Simulation summary

* MnTe (Cmc21): PET-OMat-S (machine-learned potential) (remark: doubtful) atomic volume 32.3 Å³/atom [experiment: MnTe (P63/mmc): volume = 25.25 Å³/atom (diffraction)]
* monoclinic BaAg2SiS2Te2 (C2, #5): HSE06 hybrid DFT atomic volume 28.1 Å³/atom
* tetragonal Ba2BeN2 (I4/mmm, #139), uniaxially strained by -1.5% along [100]: revTPSS atomic volume 20.2 Å³/atom
* orthorhombic ordered Al1.5Ga0.5SbBi (Fmm2, #42), uniaxially strained by -3% along [010]: PET-OMat-S (machine-learned potential) atomic volume 31.3 Å³/atom
* PtSe (P42/mmc): r2SCAN meta-GGA atomic volume 21.7 Å³/atom
* trigonal Cs2YLuS4 (P-3m1, #164): DFT (PBEsol) atomic volume 27.3 Å³/atom
* rhombohedral ordered LiMg0.5Zn0.5H3 (R3, #146), P = 6 GPa: HSE06 hybrid DFT atomic volume 7.9 Å³/atom
* tetragonal ordered In0.8Al0.2P0.8As0.2 (I-4m2, #119): GFN1-xTB (tight binding) atomic volume 25.6 Å³/atom
* rhombohedral ordered Si0.25Ge0.75 (R3m, #160), (0001) in-plane biaxial strain of -3%: r2SCAN50 atomic volume 20.4 Å³/atom
* Mg3SSe2 (Immm): PET-OMat-S (machine-learned potential) atomic volume 19.9 Å³/atom
* tetragonal ordered Sn0.5Si0.5O2 (I-4, #82), P = 2.5 GPa: optB88-vdW atomic volume 15.3 Å³/atom
* AlB2-type titanium diboride (P6/mmm, #191), (10-10) in-plane biaxial strain of -1.2%: PET-MAD-S 1.6 (machine-learned potential) atomic volume 8.3 Å³/atom [experiment: unstrained TiB2 (P6/mmm): volume = 8.55 Å³/atom (diffraction)]
* monoclinic ordered Al0.25Ga0.75O (C2, #5): DFT (PBEsol) atomic volume 13.2 Å³/atom
* monoclinic ordered Hg0.5Zn0.5Se0.75Te0.25 (Cm, #8): Stillinger-Weber (force field) atomic volume 26.8 Å³/atom
* rhombohedral Na2SrSnI6 (R3, #146): r2SCAN meta-GGA atomic volume 41.5 Å³/atom
* monoclinic Y2ZnSnN4 (Pm, #6): MACE-MPA-0+D3(BJ) (machine-learned potential) atomic volume 15.8 Å³/atom